Simulation summary

bcc K by PBE → volume 73 Å³ per atom [measured: volume 71.77 Å³/atom (66 K, diffraction)]
beta-LiAl (space group Fd-3m) by PBE+D3(BJ) → volume 15 Å³ per atom
BeZn<sub>2</sub>S<sub>2</sub>Se (space group P3m1) by PBEsol+U → volume 19 Å³ per atom
tetragonal BaO<sub>2</sub>, +1.2% biaxial strain in the (001) plane by SevenNet-0 (machine-learned potential) → volume 18 Å³ per atom [measured: unstrained BaO2 (I4/mmm): volume 16.33 Å³/atom (diffraction)]
ε-FeSi by PET-MAD-S 1.6 (machine-learned potential) → volume 11 Å³ per atom
InTiAlP<sub>3</sub> (space group P3m1) by PBEsol → volume 22 Å³ per atom
ScAg<sub>2</sub> (space group I4/mmm) by LDA → volume 17 Å³ per atom
Ti<sub>3</sub>InN<sub>4</sub> (space group Pm-3m) by PBEsol → volume 10 Å³ per atom
α-NiS (space group P63/mmc), at 15 GPa by PBEsol → volume 12 Å³ per atom [measured: NiS (P63/mmc) at ambient pressure: volume 13.60 Å³/atom (diffraction)]
rock-salt ZrN (space group Fm-3m) by PBE → volume 12 Å³ per atom [measured: volume 11.99 Å³/atom (diffraction)]
Li<sub>3</sub>As (space group P6<sub>3</sub>/mmc), +2% uniaxial strain along [0001] by PBEsol+D3(BJ) → volume 15 Å³ per atom [measured: unstrained Li3As (P63/mmc): volume 16.27 Å³/atom (diffraction)]
RuAgCu<sub>2</sub> (space group P3m1) by PET-OMAD-S (machine-learned potential) → volume 13 Å³ per atom
RuO2 (space group P42/mnm) by WC → volume 10 Å³ per atom [measured: volume 10.46 Å³/atom (diffraction)]
beta-cristobalite SiO<sub>2</sub> (space group I-42d), +1% uniaxial strain along [001] by PET-OMAD-S+D3(BJ) (machine-learned potential) → volume 14 Å³ per atom [measured: unstrained SiO2 (P3121): volume 12.62 Å³/atom (diffraction)]
hcp Re (space group P63/mmc), at 10 GPa by r2SCAN → volume 14 Å³ per atom [measured: Re (P63/mmc) at ambient pressure: volume 14.71 Å³/atom (diffraction)]
blue gold (AuIn<sub>2</sub>), +1% uniaxial strain along [001] by PBEsol → volume 23 Å³ per atom [measured: unstrained AuIn2 (Fm-3m): volume 22.91 Å³/atom (diffraction)]
AuInO<sub>2</sub> (space group P6<sub>3</sub>/mmc) by LDA → volume 14 Å³ per atom
Heusler ZrNi<sub>2</sub>In by PET-OMAD-S (machine-learned potential) → volume 15 Å³ per atom
chalcopyrite NaPN<sub>2</sub> by PBEsol → volume 11 Å³ per atom [measured: volume 10.78 Å³/atom (diffraction)]
half-Heusler ScNiSb (space group F-43m), -2.4% uniaxial strain along [001] by WC → volume 18 Å³ per atom
CdZn<sub>2</sub>Sb<sub>2</sub> (space group P-3m1) by r2SCAN → volume 24 Å³ per atom
BaCO<sub>3</sub> (space group R3m), +3% uniaxial strain along [0001] by r2SCAN → volume 15 Å³ per atom [measured: unstrained BaCO3 (Pnma): volume 15.23 Å³/atom (diffraction)]
2H-CuYO2 (space group P63/mmc) by PBE → volume 16 Å³ per atom
AgCuSn<sub>2</sub> (space group P-3m1) by PET-OMat-S (machine-learned potential) → volume 22 Å³ per atom
zincblende AlAs, at 2 GPa by PBE → volume 23 Å³ per atom [measured: AlAs (F-43m) at ambient pressure: volume 22.67 Å³/atom (diffraction)]
NiMo (space group Pm-3m) by PBE → volume 13 Å³ per atom
fcc Cu, -0.8% biaxial strain in the (001) plane by rVV10 → volume 12 Å³ per atom [measured: unstrained Cu (Fm-3m): volume 11.58 Å³/atom (diffraction)]
rhombohedral GeTe, at 1 GPa by MACE-MPA-0 (machine-learned potential) → volume 28 Å³ per atom [measured: GeTe (Fm-3m) at ambient pressure: volume 27.16 Å³/atom (diffraction)]
Sr (space group Fm-3m) by MACE-MPA-0 (machine-learned potential) → volume 55 Å³ per atom [measured: volume 56.32 Å³/atom (diffraction)]
zincblende BP (space group F-43m) by SevenNet-l3i5+D3(BJ) (machine-learned potential) → volume 11 Å³ per atom [measured: volume 11.68 Å³/atom (diffraction)]
Li<sub>2</sub>GeN<sub>2</sub> (space group I4/mmm) by r2SCAN → volume 14 Å³ per atom
CaC2-I (space group I4/mmm) by PET-OMAD-S (machine-learned potential) → volume 15 Å³ per atom [measured: CaC2 (P-1): volume 16.32 Å³/atom (diffraction)]